MoWO6 in Pmn21, No. 31, sheet, 2 layers; GGA-PBE; calculated minimum direct band gap: 2.071 eV
rock-salt lead telluride, (001) facet, 12.9 Å film; HSEsol (remark: doubtful: the k-points may have missed a band edge, or a crossing of bands); calculated minimum direct band gap: 1.599 eV; vs experimental value: bulk PbTe (rocksalt, Fm-3m): smallest direct gap = 0.32 eV (300 K, direct)
AlVC2 in R3m, (11-20) surface, 4.9 Å film; GGA-PBE (remark: doubtful: the gap is so narrow that the bands may be crossed or inverted); calculated minimum direct band gap: 0.262 eV
PtS2 (platinum disulfide) in P-3m1, No. 164, sheet, 2 layers; DFT-LDA; calculated minimum direct band gap: 1.135 eV
NaLaO2 (sodium lanthanum oxide) in I41/amd, No. 141, (001) facet, 8.5 Å film; HSE06@PBE; calculated minimum direct band gap: 3.302 eV
Al2In2PAs3 in Cm, No. 8, (010) facet, 10.3 Å film; PBE0@PBE; calculated minimum direct band gap: 2.505 eV
GeSb2Se2Te2 in R3m, No. 160, sheet, 1 layer; r²SCAN; calculated minimum direct band gap: 0.677 eV
Na3ClI2 in P-3m1, No. 164, (11-20) facet, 4.4 Å film; BLYP; calculated minimum direct band gap: 3.897 eV
BeLiBO3 in P-1, No. 2; HSE06@PBE; calculated minimum direct band gap: 8.246 eV
SnGeSSe in R3m, No. 160; r²SCAN; calculated minimum direct band gap: 0.425 eV
GaAlPAs in Pmc21, No. 26; HSE06@PBE; calculated minimum direct band gap: 2.014 eV
AlAgSeTe in Cc, No. 9; HSE06@PBE; calculated minimum direct band gap: 1.913 eV
SbPO4 (antimony phosphate) in P21/m, No. 11; HSE06@PBE; calculated minimum direct band gap: 5.106 eV
WSeS (tungsten sulfoselenide) in C2/m, No. 12, sheet, 2 layers; optB86b-vdW; calculated minimum direct band gap: 1.518 eV; vs experimental value: WSeS (alloy, P63/mmc): optical gap = 1.77 eV (1 layer, micro-photoluminescence peak)
MoSSe in P-3m1, No. 164, sheet, 1 layer; optB88-vdW; calculated minimum direct band gap: 1.674 eV
AlGa4As5 in Imm2, No. 44, (100) facet, 4.0 Å film; HSE06@PBE; calculated minimum direct band gap: 2.350 eV; vs experimental value: Al0.2Ga0.8As (alloy, F-43m): band gap = 1.76 eV (film, low temperature, -400 mV bias, photocurrent onset)